Calculated properties

DFT (PBE) gives tetragonal HfTa₂Os₄IrB₂ (space group P4/mbm) an energy of formation of -0.44 eV per atom. r²SCAN+rVV10 predicts that orthorhombic FeSeBr (space group Pca2₁) has a largest atomic moment of 3.52 μB, a magnetisation of 0.00 T and a lead of parallel spins over the best other order of -348 meV per magnetic atom. DFT (r2SCAN) gives tetragonal Ti₂Pd₂Sn (space group P4/mbm) an energy of formation of -0.53 eV per atom. DFT (r2SCAN) gives cubic Mn₂CoNi (space group Pm3̄m) a density of 7.89 g/cm³, a cohesive energy of 4.20 eV/atom and a states at Fermi level of 0.47 per eV per atom. DFT (r2SCAN) gives cubic Lu₃SnN (space group Pm3̄m) a density of 10.92 g/cm³, an energy above competing phases of 98 meV/atom, a cohesive energy of 5.33 eV/atom and a states at Fermi level of 0.56 per eV per atom. r²SCAN+U predicts that triclinic MnRhF₆ (space group P1̄) has an energy of formation of -2.27 eV per atom. DFT (r2SCAN) predicts that cubic CuNi₃O₄ (space group Pm3̄m) has a largest atomic moment of 1.58 μB, a magnetisation of 0.00 T and a lead of parallel spins over the best other order of -152 meV per magnetic atom. r²SCAN+rVV10 predicts that LaBr2F (space group P63/mmc) has an energy of formation of -3.06 eV per atom. vdW-DF-cx predicts that monoclinic AsTe (space group P2₁/c) has a volume of 26.3 Å³ per atom. DFT (r2SCAN) predicts that orthorhombic Rb₂FeO₃ (space group Cmcm) has a volume of 16.7 Å³ per atom. DFT (r2SCAN) gives orthorhombic WCoSi (space group Pnma) (no spin) an energy of formation of -0.30 eV per atom. In the lab, Cu2GeTe3 (phase not stated) shows a formation enthalpy of -92 kJ/mol (298 K, EMF). DFT (r2SCAN) gives orthorhombic copper germanium telluride (space group Imm2) an energy of formation of -0.12 eV per atom. HSEsol predicts that K3CuS2 (space group R-3c) has an energy of formation of -1.03 eV per atom. hybrid DFT (HSE06) predicts that K3CoO2(O2) (space group Pmma) has a volume of 20.2 Å³ per atom. DFT (r2SCAN) gives tetragonal Hf₄Zr₅N₉ (space group I4/mmm) a volume of 11.9 Å³ per atom. r²SCAN+rVV10 gives hexagonal Co(OH)Cl (space group P6₃mc) a volume of 12.2 Å³ per atom. DFT (PBEsol) gives UPt2GaSi (space group P4/nmm) a largest atomic moment of 1.93 μB, a magnetisation of 0.00 T, a size of the spin polarisation at Fermi level of 0.0 % and a lead of parallel spins over the best other order of -44 meV per magnetic atom. DD-r²SCANH with spin-orbit coupling predicts that hexagonal PbLuAgF₆ (space group P6̄) has an excess of the least direct gap over the band gap by DD-r2SCANH of 0.14 eV. In the lab, Mg3Sb2 (P-3m1) shows a volume of 26.18 Å³/atom (diffraction). DFT (PBE) gives trigonal magnesium antimonide (space group P3̄m1) a volume of 26.6 Å³ per atom. DFT (PBE) predicts that Cs6RbS3 (space group R-3) has a net moment of 0.00 μB per atom. DFT (r2SCAN) gives Mn4Ni2RhPd (space group I4/mmm) a density of 8.64 g/cm³, an energy above competing phases of 28 meV/atom, a cohesive energy of 4.34 eV/atom and a states at Fermi level of 0.54 per eV per atom. r²SCAN+U+rVV10 predicts that monoclinic MoTcCl₇ (space group C2/m) has a volume of 24.5 Å³ per atom. DFT (PBE) gives orthorhombic HoAl₄ (space group Imma) a density of 4.79 g/cm³, an energy above competing phases of 10 meV/atom and a states at Fermi level of 0.29 per eV per atom. DFT (r2SCAN) gives K2Sr(O2)2 (space group P-4m2) a density of 3.40 g/cm³ and a cohesive energy of 3.49 eV/atom.